First-principles data

crystal; symmetry; experimental value; functional; result
CsAu5Si2P8; Pm; -; r2SCAN meta-GGA; theoretical lowest direct bandgap 0.66 eV
Mo5Te7Se3; R3m; -; HSE06 hybrid DFT; theoretical lowest direct bandgap 0.23 eV
VReO6; Pc; -; HSE06 hybrid DFT; theoretical lowest direct bandgap 2.12 eV
Ba2AuP; Cmcm; -; r2SCAN meta-GGA; theoretical lowest direct bandgap 0.93 eV
cubic barium fluoride; -; smallest direct gap = 11.0 eV (far-UV reflectance); HSE06 hybrid DFT; theoretical lowest direct bandgap 8.95 eV
K2Mn4GeTe3; Amm2; -; HSE06 hybrid DFT; theoretical lowest direct bandgap 1.51 eV
HfTi2N3Cl3; Aea2; -; HSE06 hybrid DFT; theoretical lowest direct bandgap 1.87 eV
Cs4Sb2Br3Cl9; Cmm2; -; HSEsol; "theoretical lowest direct bandgap 1.00 eV; density 3.76 g cm⁻³"